First-principles data

MACE-MPA-0 (machine-learned potential) predicts that La2Ag2Si3O10 (space group I4/mmm) has a lowest zone-center optical phonon frequency (negative if imaginary) of 35.66 1/cm.
revTPSS gives Ta2NbSi6 (space group C222) a density of states N(E) averaged over approximately EF ± 0.2 eV of 0.370 states/eV per atom.
DFT-PBE gives Sc2H3P3O9 (space group P63/m) (remark: doubtful) a harmonic mean of the directional hole effective masses of 7.364 m_e.
DFT-PBEsol predicts that ordered Ga1.5Al0.5O3 (space group Cm) (uniaxially strained by +1% along [001]) has a lattice parameter a of 12.08 angstrom, a lattice constant b of 3.007 angstrom, a cell length c of 5.832 angstrom, a density of 5.372 g/cm^3, an average nearest-neighbor distance of 1.859 angstrom and a shortest center-to-vertex distance in the Ga coordination polyhedron of 1.838 angstrom.
DFT-PBEsol gives MoW2Si6 (space group C222) (biaxially strained by -1% in the (010) plane) a lowest zone-center optical phonon frequency (negative if imaginary) of 159.2 1/cm.
PET-OMAD-S (machine-learned potential) predicts that Sn2Pb2Se3Te (space group P4/mmm) (remark: without LO-TO splitting) has a highest phonon wavenumber at q = 0 (without LO–TO splitting) of 112 1/cm.
Measurements on unstrained LiNbO3 (R3c) find a smallest direct gap of 3.8 eV (single crystal, optical absorption). HSE06@PBE predicts that lithium niobate (space group C2/m) (biaxially strained by -2.25% in the (010) plane) has a computed min. direct gap of 5.554 eV.
DFT-PBEsol predicts that HfAl2CaO6 (space group Imm2) has a harmonic mean of the directional hole effective masses of 1.148 m_e.
DFT-r2SCAN gives Sc3Ti2N3O4 (space group I-4m2) a V/N of 11.4 A^3/atom.
DFT-PBE gives BC2N (space group P2221) (remark: without LO-TO splitting) a highest phonon wavenumber at q = 0 (without LO–TO splitting) of 1225 1/cm.
DFT-PBEsol gives ordered Ga0.5Al0.5Sb (space group P3m1) (uniaxially strained by +1.5% along [11-20]) (remark: doubtful: the gap is so narrow that the bands may be inverted) an electron effective mass m* of 0.04 m_e.
DFT-PBEsol gives a 2D form of ordered W0.5Mo0.5O3 (remark: doubtful) an ionization energy of 8.21 eV.
DFT-PBEsol predicts that NiInCo2 (space group Cmmm) has an E_f of 0.25 eV per atom.
When SiO2 (P42/mnm) at ambient pressure is measured, the volume is 7.75 Å³/atom (diffraction). DFT-r2SCAN predicts that rutile-type silica (at 5 GPa) has a V/N of 7.7 A^3/atom.
EAM (force field) predicts that Mo3W3Ta (space group Cm) (biaxially strained by -0.5% in the (001) plane) has an energy relative to the unstrained structure of 1.184 meV atom⁻¹ and a mean in-plane stress σ∥ (positive = tensile) of -2.378 GPa.
DFT-PBEsol gives AuK5As2 (space group P63/mmc) (biaxially strained by -0.8% in the (10-10) plane) (remark: doubtful) a harmonic mean of the directional hole effective masses of 2.343 m_e.
DFT (LDA) predicts that a sheet of Hf2ZrTiN4Br4 (+0.75% biaxial strain in its plane) (remark: doubtful) has an ionization energy of 6.60 eV.
DFT-PBE gives ordered Si0.5Ge0.5 (space group Cm) (uniaxially strained by +0.8% along [010]) (remark: doubtful) an electron effective mass m* of 0.28 m_e.
SevenNet-l3i5 (machine-learned potential) gives YAgCs2Cl6 (space group Fm-3m) (biaxially strained by +1% in the (001) plane) a V/N of 32.3 A^3/atom.
When unstrained CsMgCl3 (P63/mmc) is measured, the band gap is 8.5 eV. r2SCAN+rVV10 predicts that hexagonal cesium magnesium chloride (+1.5% [0001] uniaxial strain, lateral dimensions fixed) has a computed bandgap energy of 6.09 eV.
PET-MAD-S 1.6 (machine-learned potential) gives HfZrMo4 (space group F-43m) (at 10 GPa) a V/N of 17.0 A^3/atom.
DFT-PBEsol predicts that a 2D form of Al2NCl (+0.75% equibiaxial in-plane strain) has an ionization energy of 5.40 eV.
DFT-PBE gives Ni3MnGe2 (space group Pnma) a net spin moment of 0.00 μB/atom.
PBE+D3(BJ) predicts that cubic CsPbBr3 (space group Pm-3m) (-2.4% uniaxial strain along [111]) has an energy relative to the unstrained structure of 1.022 meV atom⁻¹ and a uniaxial stress (+ tensile, − compressive) of -0.321 GPa.